Calculated properties

When Zr3InN2 (P63/mmc) (at 16 GPa) is calculated with BEEF-vdW, the average DOS within approximately ±0.4 eV of the Fermi level is 0.470 states/eV per atom.
We ran r2SCAN on Y4IrSe3 (Cmmm) and found that its ρ is 6.643 g/cc, its mean nearest-neighbour distance is 2.836 Å, its cell parameter a is 8.327 Å, its b is 11.68 Å, its c lattice constant is 4.034 Å and its average Se-site bond length (6 nearest neighbors) is 2.957 Å.
We ran rVV10 on C6H3F3 (C2/c) (at 3 GPa) and found that its cell volume per atom is 9 A^3/atom. Experimentally, C6H3F3 (C2/c) at ambient pressure has a volume of 11.65 Å³/atom (233 K, diffraction).
We ran r²SCAN+D3(BJ) on GaAlSe2 (P-6m2) and found that its formation energy is -0.7 eV per atom.
When Ag2Al (Pmmn) is calculated with LDA, the average DOS within approximately ±0.2 eV of the Fermi level is 0.306 states/eV per atom.
When NaSrLaBr6 (P3) is calculated with PET-MAD-S 1.6 (machine-learned potential), the lowest q = 0 optical phonon frequency ν_opt (minus sign if imaginary) is 50.88 cm-1.
We ran evGW@r²SCAN on HfO2 (hafnium dioxide) (Pbcn) (+0.75% uniaxial strain along [001]) and found that its computed minimum direct energy gap is 7.345 eV. When unstrained HfO2 (monoclinic, P21/c) is measured, the smallest direct gap is 5.61 eV (powder, 300 K, diffuse reflectance).
When YMnCuP2 (I-4m2) is calculated with MS1 (remark: not the ground state), the average DOS within approximately ±0.2 eV of the Fermi level is 0.346 states/eV per atom, the spin polarisation near the Fermi level is -23.62 % and the maximum site-projected spin moment is 1.913 Bohr magnetons.
We ran rev-vdW-DF2 on In2S2Te (R3m) (-2.25% uniaxial strain along [0001], other dimensions held) and found that its average DOS within approximately ±0.2 eV of the Fermi level is 0.279 states/eV per atom, its energy difference ΔE with respect to the unstrained lattice is 1.847 meV per atom and its applied uniaxial stress (σ > 0 for tension) is -0.997 GPa.
We ran r²SCAN+rVV10 on Ti6Co5Ni (Immm) and found that its magnetic moment is 0.3 μB/atom.
When In3AlN3Sb (P3m1) is calculated with r2SCAN, the computed band gap is 0.0 eV.
We ran HISS on CuV2O6 (copper(II) metavanadate) (P-1) (+2% uniaxial strain along [001]) and found that its computed band gap is 4.4 eV.
When YNiIn (C2/m) is calculated with r2SCAN, the ρ is 7.014 g/cc, the mean nearest-neighbour distance is 2.630 Å, the cell parameter a is 11.71 Å, the b is 4.297 Å, the c lattice constant is 5.024 Å and the cell angle beta (conventional cell) is 100.6 °.
When LaAuO2 (Pnnm) (+0.5% biaxial strain in the (010) plane) is calculated with HSE06, the computed minimum direct energy gap is 3.417 eV, the energy difference ΔE with respect to the unstrained lattice is 0.298 meV per atom and the average in-plane stress (σ_xx + σ_yy)/2 (tensile > 0) is 0.765 GPa.
We ran r²SCAN+rVV10 on ZrCoSi (Pnma) and found that its average DOS within approximately ±0.4 eV of the Fermi level is 0.651 states/eV per atom.
We ran SevenNet-0 (machine-learned potential) on Cu3Mg (Pm-3m) (on the lattice of Cu3Ag) and found that its speed of sound (longitudinal, polycrystalline) is 4.448 km s⁻¹, its aggregate shear-wave velocity V_S is 2.095 km s⁻¹ and its Debye temperature (elastic) is 295.7 K.
When CoPd3 (Cmmm) is calculated with HSE06, the speed of sound (longitudinal, polycrystalline) is 4.613 km s⁻¹, the aggregate shear-wave velocity V_S is 2.305 km s⁻¹ and the Debye temperature (elastic) is 314.8 K.
When Ni9Al2Si (P4/mmm) (at 4.5 GPa) is calculated with PBEsol, the cell volume per atom is 10 A^3/atom.
We ran HSE06 on Ba2Sc2O5 (Pbam) (at 4 GPa) and found that its E_onset (α = 10 μm⁻¹) is 6.021 eV, its reflectance at 589 nm is 10.54 %, its refractive index at 589 nm is 1.962, its k (589 nm) is 0.000, its refractive index at 193 nm is 2.571 and its k (193 nm) is 0.271.
We ran PET-OMAD-S+D3(BJ) (machine-learned potential) on MgCd2Zn3S6 (P3m1) (-1% biaxial strain in the (11-20) plane) and found that its cell volume per atom is 21 A^3/atom.
When VMnFeMg (P42/mmc) is calculated with r2SCAN (remark: doubtful), the average DOS within approximately ±0.4 eV of the Fermi level is 0.461 states/eV per atom, the spin polarisation near the Fermi level is 13.88 %, the maximum site-projected spin moment is 3.645 Bohr magnetons and the total-energy difference E − E(ordered F-43m) is 8.752 meV per atom.
We ran EAM (force field) on PtTi (R-3m) and found that its total-energy difference E − E_P213 is -94.15 meV per atom.
When Ag4AlGa3Te8 (P1) is calculated with M06-2X, the computed band gap is 4.1 eV.
When CeFeSi (P4/nmm) (+1.5% biaxial strain in the (001) plane) is calculated with PBEsol, the strain along the (001) plane normal is -1.001 %.
We ran r2SCAN on Sr2Zn2As3 (C2/m) (-3.6% biaxial strain in the (001) plane) (remark: doubtful: the gap is so narrow that the bands may be crossed or inverted) and found that its computed band gap is 0.1 eV.
When ScTiNi2 (P4/mmm) is calculated with LDA (VWN), the average DOS within approximately ±0.2 eV of the Fermi level is 1.047 states/eV per atom and the ⟨v_F⟩ is 3.167 10⁵ m/s.
When Ta3Sn (Pm-3n) is calculated with LAK, the average DOS within approximately ±0.2 eV of the Fermi level is 0.983 states/eV per atom.
We ran rVV10 on CuAl2-type Ta2Ni (I4/mcm) and found that its average DOS within approximately ±0.2 eV of the Fermi level is 1.016 states/eV per atom.
We ran r²SCANh on Ca2CdPBi (Cmc21) and found that its computed minimum direct energy gap is 1.044 eV.
When Pd5ZnAl2 (Cmmm) is calculated with PBEsol, the average DOS within approximately ±0.2 eV of the Fermi level is 0.186 states/eV per atom.
When C16H10O4S10 (P-1) (at 2 GPa) is calculated with PET-MAD-S 1.6+D3(BJ) (machine-learned potential) (remark: without LO-TO splitting), the ω_max(Γ) is 3205 cm-1.
We ran r2SCAN on Ga4NP2As (P3m1) (P3m1 order with 30% unlike pairs) and found that its cell volume per atom is 19 A^3/atom.